Calculated properties

Formula & Symmetry & Case & Method & Remark & Result & experimental value \\
\hline
orthorhombic Pb2HfZrO6 & Pmm2 & - & DFT-PBEsol & - & a-axis length 4.109 Å; length of lattice vector b 8.221 Å; lattice parameter c 4.226 Å; volumetric mass density 9.074 g cm⁻³; average nearest-neighbor distance 2.130 Å; average distance from Zr to its 6 nearest neighbors 2.093 Å & - \\
trigonal Sn2Si3C4Ge & P3m1 & (11-20)-oriented surface, 6.9 Å thick & DFT-PBE & - & specific surface energy 1.09 J m⁻² & - \\
tetragonal ordered AlSb0.5P0.5 & P-4m2 & - & DFT-HSE06 & doubtful: it includes the strain energy of another functional's geometry & E_mix (ref. AlSb and AlP, both F-43m) 75.03 meV atom⁻¹ & - \\
Ga2AlN3 & P63mc & neutral Ga vacancy (site 2 of 2), 48-atom cell & DFT-PBEsol & - & computed max. energy gap near EF 1.023 eV; computed occupied-unoccupied gap 0.000 eV & Ga2AlN3 (alloy, P63mc): band gap 4.09 eV (film, photoluminescence peak) \\
cubic EuTe (europium telluride) & Fm-3m & (001)-oriented surface, 9.6 Å thick & DFT (LDA) & doubtful: it includes the strain energy of another functional's geometry & specific surface energy 0.49 J m⁻² & - \\
monoclinic AuCrV2O7 & C2 & neutral O vacancy (Vac_O) (next to 1 Au, 1 Cr and 1 V), supercell of 33 atoms & PBE+U & - & total magnetization of the cell 8.999 μB; max. atomic spin moment ms 2.950 μB & - \\
orthorhombic Ti3Sn & - & (001)-oriented surface, 4.7 Å thick & DFT-PBE & - & computed bandgap energy 0.00 eV & - \\
orthorhombic Sb2Se3 (antimony selenide) & Pnma & - & HSEsol & doubtful & computed max. energy gap near EF 1.269 eV; computed occupied-unoccupied gap 1.269 eV & band gap 1.18 eV (298 K) \\
monoclinic ordered CdSe0.4Te0.6 & Cm & (010)-oriented surface, 4.6 Å thick & DFT-HSE06 & - & E_vac − E_VBM 6.08 eV & - \\
hexagonal ZrSiC2 & P63mc & - & HSE06@PBE & - & computed bandgap energy 1.60 eV & - \\
orthorhombic AlInBPAs2 & C2221 & - & PBE+D3(BJ) & - & electron band mass 0.13 m_e & - \\
trigonal Ga4Al2N5P & P3m1 & neutral Al vacancy (V_Al) (next to 1 N), supercell of 36 atoms & r²SCAN+SOC & - & density of electronic states g(E) within roughly 0.4 eV on either side of the Fermi level 0.051 states/eV per atom & - \\
MgZn7O8 & Pm & neutral O vacancy (site 2 of 8), 32-atom cell & DFT-r2SCAN & - & computed max. energy gap near EF 1.894 eV; computed occupied-unoccupied gap 1.894 eV & - \\
trigonal Si6SnGe5 & P31m & - & PET-OMat-S (machine-learned potential) & - & arithmetic mean of the Voigt and Reuss shear moduli 47.53 GPa; VRH Young's modulus 115.8 GPa; max. Γ phonon freq. (computed cell) 442.9 1/cm; E_mix (ref. SiGe and SiSn, both P-6m2) 9.810 meV atom⁻¹; Poisson's ratio νH in the Hill approximation 0.218; Vickers hardness HV from an empirical formula 7.177 GPa & - \\
InGa2Al2As5 & R3m & - & PET-MAD-S 1.6 (machine-learned potential) & - & arithmetic mean of the Voigt and Reuss shear moduli 36.66 GPa; VRH Young's modulus 92.18 GPa; elastic constant C11 117.6 GPa; elastic constant C12 38.59 GPa; elastic constant C13 31.37 GPa; elastic constant C33 131.7 GPa & - \\
monoclinic Ge5SSe2Te2 & Cm & (010)-oriented surface, 4.0 Å thick & HSEsol & - & E_vac − E_VBM 5.48 eV & - \\